DFT results

compound  symmetry  case  functional  remark  calculated bandgap energy [eV]  experimental value
fcc argon  #225  at 3 gigapascals  HSE06+D3  -  10.7  Ar (Fm-3m) at ambient pressure: band gap = 14.15 eV
monoclinic Ag2Se2SiTe2Zn  #5  -  rSCAN  -  0.7  -
trigonal AuGaSTe  #156  -  r2SCAN+rVV10  -  0.0  -
CaSbSe3  R-3  -  PBE0-1/3  -  3.4  -
triclinic C52H46O4  #2  -  SCC-DFTB+LJ (tight binding)  -  2.2  -
Nb2PtLi3  Pmm2  -  r2SCAN meta-GGA  -  0.0  -
K2PdF3I  Amm2  -  HSEsol  -  1.6  -
alpha-P3N5  C2/c  -  HSE06 hybrid DFT  -  5.1  P3N5 (amorphous): optical gap = 5.1 eV (film, approximate value)
trigonal C6Mo2NbSi3  #156  -  N12-SX  -  0.0  -
orthorhombic AuFePd3  #63  -  r2SCAN meta-GGA  -  0.0  -
BaCrO4  I41/a  -  TM  -  2.6  BaCrO4 (Pnma): band gap = 2.6 eV
CoRh3Cu4Al8  Imm2  +0.75% biaxial strain in the (001) plane  DFT (PBEsol)  -  0.0  -
triclinic AgAl2CuS2Te2  #1  P1 site ordering, fraction of unlike pairs = 58%  AM05  -  1.0  -
monoclinic Cs2H2Te  #15  -  DFT-LDA  -  2.5  -
orthorhombic C2N2Se3  #62  -  HSE06+D3(BJ)  -  3.0  -
monoclinic cadmium metaniobate  #12  -3.6% isotropic strain within the (001) plane  BLYP  -  3.5  -
monoclinic ordered In0.375Ga0.125Al0.5Sb0.125As0.875  #6  -  r2SCAN0  -  1.7  -
monoclinic AgGaMgTe3  #8  -  PBEsol+D3  -  0.2  -
trigonal CoFeMn2Ni2  #156  sheared by +1.5% between the [11-20] and [1-100] axes  DFT (PBEsol)  -  0.0  -
orthorhombic ordered GaSb0.25As0.75  #36  -  PBEsol+D3(BJ)  doubtful: the gap is so narrow that the bands may be crossed or inverted  0.0  GaSb0.25As0.75 (alloy, F-43m): band gap = 1.08 eV (film, 300 K, photoemission)
cubic Mn3Pt  #223  -  DFT (PBEsol)  -  0.0  Mn3Pt (cubic L1_2, Pm-3m): band gap = 0 eV (metallic, no gap)
rhombohedral Fe3Mn3Pt2  #166  at 1.5 gigapascals  PBEsol+DMFT  not the ground state  0.0  -
MnC18N5H16O4  P-1  +1.5% uniaxial strain along [001]  r2SCAN+SOC  -  1.3  -
MnBi2O6  P-31m  on the lattice of MgBi2O6  PBEsol+U  -  0.0  -
orthorhombic CoMnTi6  #47  -  DFT (PBEsol)  -  0.0  -
L12 Ag3In  -  -  vdW-DF3-opt2  -  0.0  -
rhombohedral ordered In0.5Al0.5P0.25Sb0.75  #160  constrained to the In2Ga2PSb3 lattice  r2SCAN meta-GGA  doubtful: the gap is so narrow that the bands may be crossed or inverted  0.1  -
monoclinic C14F8S2  #14  -  HSE06+D3  -  3.7  -
Zn3Hg3S5Se  P1  -  HSEsol  -  1.4  -
C8H10  P21/c  -  rVV10  -  4.1  -
rhombohedral Cl6InNa3  #146  -  HLE17  -  4.3  -
tetragonal AgBaHfNaS4  #82  -  DFT (PBEsol)  -  1.7  -